DFT results

SiCO4 in P2, +1.5% biaxial strain in the (001) plane by SevenNet-0 (machine-learned potential) -> mean atomic volume 10.1 A^3/atom
RuGa in Pnma by r²SCAN -> mean atomic volume 14.7 A^3/atom [experimental value: RuGa (Pm-3m): volume 13.64 Å³/atom (diffraction)]
Au2HgIn in P-6m2, at 0.5 GPa by PET-OMat-S (machine-learned potential) -> mean atomic volume 23.6 A^3/atom
Sr3Bi2O8 in R-3m by GGA-PBEsol -> mean atomic volume 16.7 A^3/atom
BaCo2SbAsO8 in R3 by revPBE -> mean atomic volume 14.8 A^3/atom
rock-salt HfC in Fm-3m by PET-OMat-S (machine-learned potential) -> mean atomic volume 12.5 A^3/atom
GaAl2P3 in I-4m2, -1% biaxial strain in the (100) plane by GGA-PBEsol -> mean atomic volume 20.1 A^3/atom
SnSi2Ge3 in I-4m2 by GGA-PBE -> mean atomic volume 24.5 A^3/atom
AuCd2 in Fm-3m by r²SCAN -> mean atomic volume 22.9 A^3/atom
epsilon-FeSi-type NiSi by GGA-PBEsol -> mean atomic volume 11.2 A^3/atom [experimental value: NiSi (Pnma): volume 12.15 Å³/atom (diffraction)]
Pb2ZrTiO6 in P4/mmm by r²SCAN -> mean atomic volume 13.2 A^3/atom
Ni8GeSi7 in Cm by GFN1-xTB (tight binding) (remark: doubtful: it relaxed to a cell whose proportions differ from the given one's by over 8%) -> mean atomic volume 13.9 A^3/atom
Ca2AsCl in P3m1, -1.5% biaxial strain in the (0001) plane by PBE+D3 -> mean atomic volume 29.2 A^3/atom
orthorhombic SiSe2 in Ibam by rev-vdW-DF2 -> mean atomic volume 28.2 A^3/atom [experimental value: volume 28.28 Å³/atom (diffraction)]
AuCu2AsSe3S in Cm, +3% uniaxial strain along [001] by PET-OMAD-S (machine-learned potential) -> mean atomic volume 21.5 A^3/atom
NaLiNi2O4 in C2/m, +1% biaxial strain in the (001) plane by GGA-PBE -> mean atomic volume 9.6 A^3/atom
NbMoCSi in P3m1 by rSCAN -> mean atomic volume 13.3 A^3/atom
GaBNAs in P-6m2 by DFT-LDA -> mean atomic volume 15.6 A^3/atom
Y4Sc3InN8 in P2/m, +2% uniaxial strain along [001] by GGA-PBEsol -> mean atomic volume 13.1 A^3/atom
TaGeSi in I4mm by PET-MAD-S 1.6 (machine-learned potential) -> mean atomic volume 15.1 A^3/atom
CoAuCu2Zn4 in Pmmm by GGA-PBEsol -> mean atomic volume 12.9 A^3/atom
LiBr in F-43m by vdW-DF2 -> mean atomic volume 26.9 A^3/atom [experimental value: LiBr (Fm-3m): volume 20.81 Å³/atom (diffraction)]
TiMoAl6 in P4/mmm, -1.2% biaxial strain in the (001) plane by GGA-PBEsol -> mean atomic volume 14.8 A^3/atom
HfZrTiN3 in P3m1, -3% biaxial strain in the (0001) plane by PET-MAD-S 1.6 (machine-learned potential) -> mean atomic volume 10.8 A^3/atom
TaWC2 in Imma by GGA-PBE -> mean atomic volume 10.9 A^3/atom
LiBrF6 in R-3 by GGA-PBEsol -> mean atomic volume 15.1 A^3/atom
WTiO4 in I-4m2 by PBEsol+U -> mean atomic volume 11.0 A^3/atom
SrCd2As2 in P-3m1 by GGA-PBEsol -> mean atomic volume 25.1 A^3/atom
Al2PAs in R3m, at 2 GPa by PET-MAD-S 1.6 (machine-learned potential) -> mean atomic volume 21.1 A^3/atom
wurtzite SiGe in P63mc by DFT-LDA -> mean atomic volume 20.6 A^3/atom
PbSi4C5 in R3m by GFN1-xTB (tight binding) -> mean atomic volume 12.3 A^3/atom
Mg5HgS3Te3 in P3m1 by GGA-PBEsol -> mean atomic volume 28.0 A^3/atom